formula; space group; case; functional; result; experiment
Ti4BeN2; No. 63; -; PBEsol+DMFT at 600 K with a fixed double counting, paramagnetic; "paramagnet's gap by DMFT 0.0 eV; mass enhancement by DMFT 1.17; electronic heat capacity coefficient γ by DMFT, per formula unit 7.4 mJ/(mol K²); largest instantaneous local moment along one axis by DMFT 1.60 μB; paramagnet's largest lasting local moment along one axis by DMFT 0.12 μB"; -
V3AsTe3; No. 176; -; r2SCAN+DMFT at 600 K with a fixed double counting, paramagnetic; "paramagnet's gap by DMFT 0.0 eV; largest instantaneous local moment along one axis by DMFT 2.18 μB; paramagnet's largest lasting local moment along one axis by DMFT 1.16 μB"; -
FeNiPt6; No. 123; -; PBEsol+DMFT at 600 K with a fixed double counting, paramagnetic; "paramagnet's gap by DMFT 0.0 eV; largest instantaneous local moment along one axis by DMFT 3.10 μB; lasting local moment by DMFT 2.96 μB"; -
Ca3Pd20Ge6; Fm-3m; -; PBEsol+DMFT at 600 K with a fixed double counting, paramagnetic; "paramagnet's gap by DMFT 0.0 eV; mass enhancement by DMFT 1.00; electronic heat capacity coefficient γ by DMFT, per formula unit 15.9 mJ/(mol K²); instantaneous local moment by DMFT 0.661 μB; lasting local moment by DMFT 0.00 μB"; -
kagome iron monostannide; No. 191; -; r2SCAN+DMFT at 600 K with a fixed double counting, paramagnetic; "paramagnet's gap by DMFT 0.0 eV; largest instantaneous local moment along one axis by DMFT 2.19 μB; lasting local moment by DMFT 1.53 μB"; band gap = 0 eV (metallic, no gap)
W3Fe; No. 123; -; r2SCAN+DMFT at 600 K with a fixed double counting, paramagnetic; "paramagnet's gap by DMFT 0.0 eV; largest instantaneous local moment along one axis by DMFT 2.11 μB; paramagnet's largest lasting local moment along one axis by DMFT 1.26 μB"; -
Ti2VPd; Fm-3m; double counting: fixed, bands: r2scan, kelvin: 600; r2SCAN+DMFT at 600 K with a fixed double counting, paramagnetic; "paramagnet's gap by DMFT 0.0 eV; lasting local moment by DMFT 1.05 μB; instantaneous local moment by DMFT 2.111 μB"; -
MnFe4Ge3; Pm; double counting: fixed, bands: pbesol, kelvin: 600; PBEsol+DMFT at 600 K with a fixed double counting, paramagnetic; "paramagnet's gap by DMFT 0.0 eV; paramagnet's largest lasting local moment along one axis by DMFT 3.35 μB; largest instantaneous local moment along one axis by DMFT 3.54 μB"; -
Zr2Nb2C3; No. 166; double counting: fixed, bands: pbesol, kelvin: 600; PBEsol+DMFT at 600 K with a fixed double counting, paramagnetic; "paramagnet's gap by DMFT 0.0 eV; mass enhancement by DMFT 1.04; electronic heat capacity coefficient γ by DMFT, per formula unit 4.5 mJ/(mol K²); paramagnet's largest lasting local moment along one axis by DMFT 0.08 μB; largest instantaneous local moment along one axis by DMFT 1.66 μB"; -
TiNb2C2; No. 15; -; PBEsol+DMFT at 600 K with a fixed double counting, paramagnetic; "paramagnet's gap by DMFT 0.0 eV; mass enhancement by DMFT 1.12; electronic heat capacity coefficient γ by DMFT, per formula unit 9.8 mJ/(mol K²); instantaneous local moment by DMFT 1.698 μB; lasting local moment by DMFT 0.10 μB"; -
Zr2Co17; No. 166; -; PBEsol+DMFT at 600 K with a fixed double counting, paramagnetic; "paramagnet's gap by DMFT 0.0 eV; mass enhancement by DMFT 2.03; electronic heat capacity coefficient γ by DMFT, per formula unit 304.8 mJ/(mol K²); largest instantaneous local moment along one axis by DMFT 1.63 μB; paramagnet's largest lasting local moment along one axis by DMFT 0.86 μB"; -
Ta3Se2; I4/mmm; -; PBEsol+DMFT at 600 K with a fixed double counting, paramagnetic; "paramagnet's gap by DMFT 0.0 eV; mass enhancement by DMFT 1.07; electronic heat capacity coefficient γ by DMFT, per formula unit 5.0 mJ/(mol K²); instantaneous local moment by DMFT 1.67 μB; lasting local moment by DMFT 0.07 μB"; -